compound	space group	method	result	expt.
Tl2BiFeO6	C2/c	r²SCAN+U	effective mass of electrons along the crystallographic b axis 1.5 mₑ; me* (⊥ ab) 2.0 mₑ; electron effective mass along the a axis 5.8 mₑ	-
Y3Pd12Ag	P4/mmm	r2SCAN meta-GGA	R at λ = 450 nm 54 %; R at λ = 550 nm 47 %; R at λ = 633 nm 44 %; R at λ = 650 nm 43 %	-
MgZn3Te4	I-42m	r²SCAN+rVV10	electron band mass 0.15 mₑ	-
AgIr2S4	Fd-3m	r2SCAN meta-GGA	per-atom electron population of the occupied Ag(4d) states 9.7; DOS-weighted average of E − EF over occupied Ag 4d states -3.74 eV; per-atom electron population of the occupied Ir(5d) states 7.5; DOS-weighted average of E − EF over occupied Ir 5d states -2.78 eV; per-atom electron population of the occupied S(3p) states 4.5; DOS-weighted average of E − EF over occupied S 3p states -4.07 eV	-
SnSb4Se7	P2_1/m	r²SCAN+rVV10	per-atom electron population of the occupied Sn(5s) states 1.9; occupied Sn 5s band centre relative to the VBM -5.71 eV; per-atom electron population of the occupied Sn(5p) states 1.8; per-atom electron population of the occupied Sb(5s) states 1.9; occupied Sb 5s band centre relative to the VBM -8.81 eV; per-atom electron population of the occupied Sb(5p) states 2.5	-
ZrCu4Al2	P2_1/m	r2SCAN meta-GGA	worst-axis ρ0λ 27.1 ×10⁻¹⁶ Ω m²	-
RhAu4Zn5	P4/mmm	r2SCAN meta-GGA	Vzz at the Rh nucleus 2.77 ×10²¹ V/m²; asymmetry parameter η of the Rh EFG tensor 0.00	-
Ti2IrPd5	Pbam	r2SCAN meta-GGA	worst-axis ρ0λ 26.8 ×10⁻¹⁶ Ω m²	-
Pt2Au	P-3m1	r2SCAN meta-GGA	DOS(EF) (with SOC) 1.04 per eV per atom	-
Np2O5	C2/c	r2SCAN meta-GGA	energy above the ground-state hull 0.0 meV/atom; cohesive energy of the solid 6.59 eV per atom; theoretical density 8.13 g/cm^3; E_form (SOC) -3.346 eV per atom	formation enthalpy = -2163 kJ/mol (at 298 K); Np2O5 (monoclinic, P21/c): density = 8.18 g/cm³
AgAl7	P-1	r2SCAN meta-GGA	Al–Al nearest-neighbor distance 2.78 Å; Ag–Al nearest-neighbor distance 2.82 Å	-
RaBeSiO4	Cm	r2SCAN meta-GGA	Be–O nearest-neighbor distance 1.62 Å; Si–O nearest-neighbor distance 1.62 Å; Ra–O nearest-neighbor distance 2.81 Å	-